Cu2SnS3 (Cc): theory against experiment

Density: calculated: DFT-r2SCAN 4.74 g/cm³; r2SCAN+rVV10 4.8 g/cm³; B3LYP 4.4 g/cm³; HSEsol 4.83 g/cm³; DFT-PBEsol 4.839 g/cm³; DFT (LDA) 4.999 g/cm³; DFT-PBE 4.592 g/cm³ | experiment: 4.708 g/cm³ (monoclinic, X-ray density)
Lattice thermal conductivity at 300 K: calculated: DFT-r2SCAN 5.9 W/(m K) | experiment: 2.38 W/(m K) (thermal conductivity, polycrystal, 94% dense, 323 K, less the electrons' part, laser flash)
Formation energy: calculated: DFT-PBEsol -0.371 eV/atom; SevenNet-l3i5 (machine-learned potential) -0.341 eV/atom; DFT-HSE06 -0.438 eV/atom; DFT-PBE -0.336 eV/atom; optB86b-vdW -0.364 eV/atom; MACE-MPA-0 (machine-learned potential) -0.337 eV/atom; vdW-DF-cx -0.35 eV/atom; rev-vdW-DF2 -0.374 eV/atom; MS2 -0.271 eV/atom; DFT (LDA) -0.444 eV/atom; DFT-r2SCAN -0.422 eV/atom; r2SCAN0 -0.508 eV/atom; PBE0 -0.445 eV/atom; vdW-DF3-opt2 -0.375 eV/atom | experiment: -263.8 kJ/mol, or -0.4557 eV/atom (formation enthalpy, powder, measured enthalpy of 2CuS + SnS reaction); -264 kJ/mol, or -0.456 eV per atom (formation enthalpy, from its formation enthalpy from sulphides)
Volume: calculated: PBE0 20.31 Å³/atom; DFT-HSE06 20.33 Å³/atom; MS2 20.18 Å³/atom; N12 19.66 Å³/atom; DFT (LDA) 18.93 Å³/atom; DFT-PBEsol 19.56 Å³/atom; MACE-MPA-0 (machine-learned potential) 20.36 Å³/atom; DFT-r2SCAN 19.98 Å³/atom; DFT-PBE 20.61 Å³/atom; PET-MAD-S 1.6 (machine-learned potential) 19.98 Å³/atom; PBE+D3 19.74 Å³/atom; r2SCAN+rVV10 19.72 Å³/atom; vdW-DF2 22.74 Å³/atom; revPBE+D3 19.4 Å³/atom | experiment: 20.06 Å³/atom (293 K, diffraction); 20.11 Å³/atom (diffraction)